Experiment gives undoped TaNO (P21/c) a band gap of 2.25 eV (powder, optical). DSH gives a Re_Ta center in baddeleyite-type TaNO (1 out of 8) a calculated largest eigenvalue gap in the neighborhood of the Fermi level of 2.150 eV, a calculated E_gap (HOMO-LUMO) of 2.150 eV, a total spin moment m_s of the cell of 2 μ_B and a maximum atom-resolved spin moment of 1.669 μ_B.

HSE predicts that the (100) surface of Rb2UO4 in I4/mmm (8.7 Å film) has a calculated VBM–CBM gap of 3.29 eV.

HSE gives GaIn2P2Sb in Cm a shortest interatomic distance of 2.368 Å.

r²SCAN predicts that a Co_Zn center in ordered chalcopyrite SnZnP2 (with 25% cobalt) has a total spin moment m_s of the cell of 3 μ_B and a maximum atom-resolved spin moment of 2.175 μ_B.

DFT-LDA gives the (110) surface of PdNiZnIn in F-43m (4.3 Å film) a near-Fermi-level density of states (DOS, window half-width ≈ 0.2 eV) of 0.520 states/eV per atom.

r²SCAN predicts that a Zn_Fe center (next to 4 B, 8 Co, 1 Fe and 2 Ni) in NiCo4Fe3B4 in Cmm2 (1 out of 9) has an a-axis lattice constant of 4.154 Å, a lattice parameter b of 7.215 Å, a lattice constant c of 7.063 Å, a mean distance between the dopant and its 15 nearest neighbours of 2.495 Å and a relative change in volume per atom of 0.399 %.

Experiment gives GeS2 (Fdd2) a = 11.66, b = 22.34, c = 6.86 Å (diffraction, on the paper's own axes). r²SCAN gives GeS2 in Fdd2 an a-axis lattice constant of 11.19 Å, a lattice parameter b of 22.71 Å and a lattice constant c of 7.919 Å.

rVV10 gives a two-dimensional crystal of NpO2F2 in R-3m (2L) (remark: doubtful: the gap is so narrow that the bands may be inverted) an average electron effective mass of 6.72 m_0.

r²SCAN predicts that the (010) face of Al5ZnSc6 in Cmmm (film 21.2 angstroms in thickness) has a near-Fermi-level density of states (DOS, window half-width ≈ 0.2 eV) of 0.467 states/eV per atom.

GGA-PBEsol gives SnInI3 in C2/m (remark: without LO-TO splitting) a highest phonon wavenumber at q = 0 (without LO–TO splitting) of 127 1/cm.

r2SCAN+rVV10 predicts that the (001) face of ordered W0.8Mo0.2Si2 in C2/m (film 14.8 angstroms in thickness) has a near-Fermi-level density of states (DOS, window half-width ≈ 0.2 eV) of 0.339 states/eV per atom.

BLYP gives a thin (11-20)-oriented layer of SrGeF (film thickness ~8 Å, plane indexed on the ordered lattice, Si replacing the outermost Ge atoms) a calculated VBM–CBM gap of 0.36 eV.

r²SCAN gives a H_i^× center in Pt6CrNb in P4/mmm (32-site supercell, all Δμ = 0 relative to the elemental phases) a defect formation energy of 0.50 eV.

r²SCAN gives a V_Li^× center in tavorite-type CoLiSO4F (32 atoms per supercell) a mean radial displacement of the defect's first coordination shell (positive outward) of 0.111 Å and a maximum change in position of a host atom of 0.170 Å.

r2SCAN+D3(BJ) gives ordered TaSe1.5S1.5 in Pm a formation energy per atom of -0.88 eV atom⁻¹.

PET-OMAD-S (machine-learned potential) predicts that the (100) face of Pd2Ge3 in Pnma (film 8.4 angstroms in thickness) has a specific surface energy of 1.46 J/m².